SiO2 (P213): calculated and measured properties

### Volume
| source | value | notes |
|---|---|---|
| PET-OMAD-S+D3(BJ) (machine-learned potential) | 14.23 Å³/atom | calculated |
| PET-OMat-S+D3(BJ) (machine-learned potential) | 14.45 Å³/atom | calculated |
| DFT (r2SCAN) | 14.88 Å³/atom | calculated |
| rigid-ion Morse (force field) | 14.16 Å³/atom | calculated |
| DFT-PBE | 15.79 Å³/atom | calculated |
| DFT (LDA) | 12.71 Å³/atom | calculated |
| revPBE | 16.11 Å³/atom | calculated |
| Tersoff (force field) | 16 Å³/atom | calculated |
| SCAN | 14.84 Å³/atom | calculated |
| DFT-PBEsol | 15.39 Å³/atom | calculated |
| CHGNet 0.3.0 (machine-learned potential) | 15.84 Å³/atom | calculated |
| SevenNet-l3i5+D3(BJ) (machine-learned potential) | 14.6 Å³/atom | calculated |
| BKS (force field) | 14.06 Å³/atom | calculated |
| MACE-MPA-0 (machine-learned potential) | 15.86 Å³/atom | calculated |
| measured | 15.29 Å³/atom | diffraction |

### Lattice constant a
| source | value | notes |
|---|---|---|
| DFT-PBE | 7.236 Å | calculated |
| DFT (r2SCAN) | 7.098 Å | calculated |
| DFT-PBEsol | 7.174 Å | calculated |
| measured | 7.16 Å | β-cristobalite |